{"formula": "ZnCdMgO₃", "sg": "P3̄m1", "xc": "DFT-PBE", "a [angstrom]": 3.133, "length of lattice vector c [angstrom]": 15.61}
{"formula": "Mn3CuN", "sg": "R-3m", "xc": "DFT-PBEsol", "remark": "not the ground state", "a [angstrom]": 5.263, "length of lattice vector c [angstrom]": 6.450, "density ρ [g/cc]": 7.804, "⟨dNN⟩ [angstrom]": 2.015, "average distance between N and its 6 nearest neighbours [angstrom]": 1.861}
{"formula": "ordered Hf₀.₆Zr₀.₄N", "sg": "C2/m", "case": "Sn(Zr) defect, site fraction 1/6", "xc": "DFT (r2SCAN)", "a [angstrom]": 5.581, "lattice constant b [angstrom]": 3.224, "length of lattice vector c [angstrom]": 13.44, "⟨dNN⟩ (dopant site, 6-fold coordination) [angstrom]": 2.377, "change in cell volume per atom [%]": 1.732}
{"formula": "Co₅Y", "sg": "P6/mmm", "case": "Fe(Co) defect (6-fold site), x_Fe = 10%", "xc": "DFT-PBEsol", "a [angstrom]": 4.862, "length of lattice vector c [angstrom]": 3.888, "⟨dNN⟩ (dopant site, 6-fold coordination) [angstrom]": 2.407, "change in cell volume per atom [%]": 0.752}
{"formula": "NiCu", "sg": "C2/m", "xc": "DFT (LDA)", "a [angstrom]": 8.115, "lattice constant b [angstrom]": 2.454, "length of lattice vector c [angstrom]": 4.260, "density ρ [g/cc]": 9.719, "⟨dNN⟩ [angstrom]": 2.417, "angle between the a and c axes of the conventional cell [deg]": 100.0}
{"formula": "Sr₂Cs₅Sb₃", "sg": "I4/mmm", "xc": "DFT-PBE", "a [angstrom]": 5.988, "length of lattice vector c [angstrom]": 27.98, "density ρ [g/cc]": 3.988, "⟨dNN⟩ [angstrom]": 3.765, "average distance between Sb and its 4 nearest neighbours [angstrom]": 3.633}
{"formula": "ordered Ta₀.₅Nb₀.₅P", "sg": "Cm", "xc": "DFT-PBE", "a [angstrom]": 11.89, "lattice constant b [angstrom]": 3.340, "length of lattice vector c [angstrom]": 13.36, "angle between the a and c axes of the conventional cell [deg]": 106.3}
{"formula": "BaCuF4", "sg": "Cmc21", "xc": "DFT-PBEsol", "a [angstrom]": 4.241, "lattice constant b [angstrom]": 14.26, "length of lattice vector c [angstrom]": 5.679, "density ρ [g/cc]": 5.357, "⟨dNN⟩ [angstrom]": 2.088, "min. internuclear distance [angstrom]": 1.946, "expt.": "a = 4.476, b = 13.972, c = 5.551 Å (on the paper's own axes)"}
{"formula": "Pt₆ZrCa", "sg": "P4/mmm", "case": "Ta(Zr) defect, site fraction 1/4", "xc": "DFT-PBE", "a [angstrom]": 4.071, "length of lattice vector c [angstrom]": 8.105, "⟨dNN⟩ (dopant site, 12-fold coordination) [angstrom]": 2.807, "change in cell volume per atom [%]": -0.524}
{"formula": "2H-NbS2", "sg": "P63/mmc", "xc": "rev-vdW-DF2", "a [angstrom]": 3.325, "length of lattice vector c [angstrom]": 11.81, "expt.": "a = 3.31 Å (2H)"}
{"formula": "L11 CoPt", "sg": "R-3m", "xc": "DFT-PBE", "a [angstrom]": 2.700, "length of lattice vector c [angstrom]": 12.93, "density ρ [g/cc]": 15.50, "⟨dNN⟩ [angstrom]": 2.660, "min. internuclear distance [angstrom]": 2.660, "expt.": "CoPt (P4/mmm): density = 15.5 g/cm³ (equiatomic permanent-magnet alloy)"}
{"formula": "AlSc₃YN₅", "sg": "Cm", "case": "O(N) defect (next to 4 Sc and 2 Y), site fraction 1/15", "xc": "DFT (r2SCAN)", "a [angstrom]": 10.57, "lattice constant b [angstrom]": 3.187, "length of lattice vector c [angstrom]": 7.830, "⟨dNN⟩ (dopant site, 6-fold coordination) [angstrom]": 2.323, "change in cell volume per atom [%]": -0.510}
{"formula": "TaTiCN", "sg": "R3m", "case": "O(N) defect, x_O = 14.3%", "xc": "DFT (r2SCAN)", "a [angstrom]": 3.088, "length of lattice vector c [angstrom]": 15.24, "⟨dNN⟩ (dopant site, 6-fold coordination) [angstrom]": 2.295, "change in cell volume per atom [%]": 0.401}
{"formula": "löllingite (iron diarsenide)", "case": "Si(As) defect, site fraction 1/16", "xc": "DFT-PBEsol", "a [angstrom]": 5.267, "lattice constant b [angstrom]": 5.900, "length of lattice vector c [angstrom]": 2.827, "⟨dNN⟩ (dopant site, 4-fold coordination) [angstrom]": 2.369, "change in cell volume per atom [%]": -0.420}
{"formula": "A-type yttrium oxide", "xc": "DFT-PBE", "a [angstrom]": 3.670, "length of lattice vector c [angstrom]": 5.898, "density ρ [g/cc]": 5.451, "⟨dNN⟩ [angstrom]": 2.280, "min. internuclear distance [angstrom]": 2.205, "expt.": "Y2O3 (bcc, Ia-3): density = 5.03 g/cm³"}
{"formula": "NiHfGe₂", "sg": "Pmn2₁", "xc": "DFT-PBEsol", "a [angstrom]": 3.877, "lattice constant b [angstrom]": 5.974, "length of lattice vector c [angstrom]": 5.400, "density ρ [g/cc]": 10.15, "⟨dNN⟩ [angstrom]": 2.465, "min. internuclear distance [angstrom]": 2.390}
{"formula": "ScYSi₂O₇", "sg": "C2", "case": "Ga(Si) defect, site fraction 1/6", "xc": "DFT (r2SCAN)", "a [angstrom]": 6.690, "lattice constant b [angstrom]": 8.786, "length of lattice vector c [angstrom]": 4.746, "⟨dNN⟩ (dopant site, 4-fold coordination) [angstrom]": 1.821, "change in cell volume per atom [%]": 2.169}
{"formula": "CuPt-ordered Ga₀.₅Al₀.₅As", "sg": "R3m", "case": "In(Ga) defect, site fraction 1/7", "xc": "DFT-PBE", "a [angstrom]": 4.081, "length of lattice vector c [angstrom]": 19.98, "⟨dNN⟩ (dopant site, 4-fold coordination) [angstrom]": 2.638, "change in cell volume per atom [%]": 1.546}
{"formula": "tantalum pentoxide", "sg": "Cmmm", "case": "Sn(Ta) defect, site fraction 1/8", "xc": "DFT (LDA)", "a [angstrom]": 3.835, "lattice constant b [angstrom]": 13.01, "length of lattice vector c [angstrom]": 3.857, "⟨dNN⟩ (dopant site, 6-fold coordination) [angstrom]": 2.040, "change in cell volume per atom [%]": 1.085}
{"formula": "ordered W₀.₅Mo₀.₅Te₂", "sg": "P6̄m2", "xc": "rVV10", "a [angstrom]": 3.598, "length of lattice vector c [angstrom]": 14.23}
{"formula": "Al₉Nb₂Ti", "sg": "C2/m", "xc": "DFT (LDA)", "a [angstrom]": 13.70, "lattice constant b [angstrom]": 5.363, "length of lattice vector c [angstrom]": 5.033}
{"formula": "ordered Sn₀.₃₇₅Si₀.₆₂₅", "sg": "P1", "xc": "DFT-PBEsol", "a [angstrom]": 4.128, "lattice constant b [angstrom]": 7.151, "length of lattice vector c [angstrom]": 7.155, "density ρ [g/cc]": 4.135, "⟨dNN⟩ [angstrom]": 2.442, "average distance between Sn and its 4 nearest neighbours [angstrom]": 2.614}
{"formula": "Ga₆N₅As", "sg": "P3m1", "case": "Sn(Ga) defect (site 2 of 6), x_Sn = 16.7%", "xc": "DFT-PBEsol", "a [angstrom]": 3.291, "length of lattice vector c [angstrom]": 17.74, "⟨dNN⟩ (dopant site, 4-fold coordination) [angstrom]": 2.348, "change in cell volume per atom [%]": 7.644}
{"formula": "GeSSe", "case": "sheet", "xc": "DFT-PBE", "a [angstrom]": 3.532, "lattice constant b [angstrom]": 6.130, "⟨dNN⟩ [angstrom]": 2.488, "vertical distance between the top and bottom atoms [angstrom]": 3.094, "average distance between S and its 3 nearest neighbours [angstrom]": 2.456}
{"formula": "ordered Ge₀.₂₅Si₀.₇₅O₂", "sg": "C2", "xc": "DFT-PBE", "a [angstrom]": 7.205, "lattice constant b [angstrom]": 7.202, "length of lattice vector c [angstrom]": 7.106}
{"formula": "3C-SiC", "sg": "F-43m", "case": "N substituting for C, 6.25% N", "xc": "DFT-PBEsol", "a [angstrom]": 4.347, "⟨dNN⟩ (dopant site, 4-fold coordination) [angstrom]": 1.906, "change in cell volume per atom [%]": -0.856}
{"formula": "PtSnS₂Se₂", "sg": "P2/m", "xc": "PBE+D3(BJ)", "a [angstrom]": 5.398, "lattice constant b [angstrom]": 3.735, "length of lattice vector c [angstrom]": 6.401, "density ρ [g/cc]": 6.896, "⟨dNN⟩ [angstrom]": 2.480, "angle between the a and c axes of the conventional cell [deg]": 91.08}
{"formula": "CaNi2Si", "sg": "P63/mmc", "xc": "DFT-PBEsol", "a [angstrom]": 3.954, "length of lattice vector c [angstrom]": 9.715, "expt.": "a = 4.004, c = 9.886 Å"}
{"formula": "Fe₄TaCa", "sg": "F4̄3m", "xc": "DFT-PBEsol", "a [angstrom]": 6.886}
{"formula": "PtIrSi₂", "sg": "Pmn2₁", "xc": "DFT-PBEsol", "a [angstrom]": 3.537, "lattice constant b [angstrom]": 5.421, "length of lattice vector c [angstrom]": 6.018, "density ρ [g/cc]": 12.77, "⟨dNN⟩ [angstrom]": 2.400, "min. internuclear distance [angstrom]": 2.399}
{"formula": "B2 cobalt aluminide", "sg": "Pm3̄m", "xc": "DFT-PBE", "a [angstrom]": 2.851, "expt.": "a = 2.88 Å (β, B2, CsCl type, phase in Co-Al-W alloys)"}
{"formula": "ordered Ge₀.₅Si₂.₅C", "sg": "Pmm2", "xc": "DFT-PBE", "a [angstrom]": 3.482, "lattice constant b [angstrom]": 3.483, "length of lattice vector c [angstrom]": 9.962}